LiIO3 (P63) by PBE+D3 => mean atomic volume 13.1 A^3/atom; vs observed: volume 13.44 Å³/atom (diffraction)
L21 Ni2VGa by r2SCAN => mean atomic volume 11.8 A^3/atom; vs observed: volume 12.23 Å³/atom (diffraction)
rhombohedral CsGeBr3 (R3m) by SCAN => mean atomic volume 35.2 A^3/atom
Ag2MoI4O14 (C2/c) by BLYP => mean atomic volume 17.3 A^3/atom; vs observed: volume 14.80 Å³/atom (293 K, diffraction)
Eu3Sb4S9 (Pnma) by PBE => mean atomic volume 24.9 A^3/atom; vs observed: volume 24.77 Å³/atom (diffraction)
CrB-type NbB (Cmcm) by revPBE => mean atomic volume 11.6 A^3/atom; vs observed: volume 11.39 Å³/atom (diffraction)
Pb3O4 (P42/mbc) by r2SCAN+rVV10 => mean atomic volume 18.3 A^3/atom; vs observed: volume 18.20 Å³/atom (293 K, diffraction)
TiOCl (Pmmn) by revPBE+D3 => mean atomic volume 15.6 A^3/atom; vs observed: volume 17.14 Å³/atom (diffraction)
Na2ZnGe2S6 (Cc) by revPBE (remark: it relaxed far from the starting structure) => mean atomic volume 25.9 A^3/atom; vs observed: volume 22.68 Å³/atom (293 K, diffraction)
iridarsenite (IrAs2) by revTPSS => mean atomic volume 17.4 A^3/atom; vs observed: volume 17.34 Å³/atom (diffraction)
zircon-type YVO4 by revTPSS => mean atomic volume 13.4 A^3/atom; vs observed: volume 13.28 Å³/atom (diffraction)
hexagonal WC (P-6m2) by r2SCAN+D3 => mean atomic volume 10.3 A^3/atom; vs observed: volume 10.38 Å³/atom (diffraction)